In6NP3Sb2 (P3m1); MACE-MPA-0 (machine-learned potential); formation enthalpy: 0.00 eV/atom
TaWTe4, sheet; PBE; formation enthalpy: -0.19 eV/atom
ordered SrBr0.5I1.5 (P3m1); BLYP+D3; formation enthalpy: -2.38 eV/atom
Pt2Co3W5 (P4/mmm); PBEsol (remark: doubtful: it includes the strain energy of another functional's geometry); formation enthalpy: -0.07 eV/atom
SnPb2Se3 (Cmmm); optB88-vdW (remark: doubtful: it includes the strain energy of another functional's geometry); formation enthalpy: -0.54 eV/atom
NaCd4As3 (R-3m); LDA (remark: doubtful: it includes the strain energy of another functional's geometry); formation enthalpy: -0.16 eV/atom
GaAlP2Se8 (C2); MACE-MPA-0+D3(BJ) (machine-learned potential); formation enthalpy: -0.29 eV/atom
Ni3Co4Fe7 (P4mm); PBEsol; formation enthalpy: 0.03 eV/atom
diplatinum silicide (I4/mmm); LDA; formation enthalpy: -0.76 eV/atom [experimental value: formation enthalpy -190 kJ/mol, or -0.64 eV/atom (298.15 K, calorimetry)]
sodium hydroxide (Pbcm); SevenNet-l3i5+D3(BJ) (machine-learned potential); formation enthalpy: -1.40 eV/atom [experimental value: NaOH (β): formation enthalpy -426.6 kJ/mol]
ZrPtS2Te2 (Cm); PBE; formation enthalpy: -0.81 eV/atom
Ga2La3Lu3O10 (Fmm2); MACE-MPA-0 (machine-learned potential); formation enthalpy: -2.92 eV/atom
palladium silicide (P6_3/mmc); PBE (remark: doubtful: it includes the strain energy of another functional's geometry); formation enthalpy: -0.43 eV/atom [experimental value: Pd2Si (P-62m): formation enthalpy -240 kJ/mol (298 K)]
rocksalt lanthanum nitride (Fm-3m); rSCAN (remark: doubtful: it includes the strain energy of another functional's geometry); formation enthalpy: -1.50 eV/atom [experimental value: formation enthalpy -72 kcal/mol (298 K)]
PdNi2 (Immm); MACE-MPA-0 (machine-learned potential); formation enthalpy: 0.04 eV/atom
PbSi5Ge6 (P3m1); PBEsol (remark: doubtful: it includes the strain energy of another functional's geometry); formation enthalpy: 0.12 eV/atom